DFT results

Formula	Symmetry	System	Theory	Volume [Å³/atom]	expt.
orthorhombic NbRu2Ta2W	Cmmm	ε_[001] = -1.5%, uniaxial	PET-OMAD-S (machine-learned potential)	15.8	-
tetragonal PtTa6W	I4/mmm	-	r²SCAN+D3(BJ)+SOC	17.1	-
Rb2CrF5	P4/mmm	-	DFT-PBEsol	18.5	Rb2CrF5 (Pnma): volume = 16.11 Å³/atom (diffraction)
tetragonal AuRu2Y3	P4/mmm	ε_[100] = -1.5%, uniaxial	r²SCAN+rVV10	20.3	-
tetragonal LaS2Sc	P4/mmm	-	HISS	21.9	-
In3AlSe6	Cm	-	DFT (LDA)	24.7	-
tetragonal Pd5TiZn	P4/mmm	-	TPSS	15.5	-
MgPt2In	Pmm2	-	BLYP	18.2	-
Hf6NiGe2	P-62m	-1% uniaxial strain along [0001]	DFT-r2SCAN	18.9	-
orthorhombic CuW	Pmmn	-	DFT-r2SCAN	14.0	-
CsRbK2Zn2O4	Amm2	-	DFT-r2SCAN	22.7	-
hexagonal Al5Ru3	P-6m2	-	BEEF-vdW	14.8	-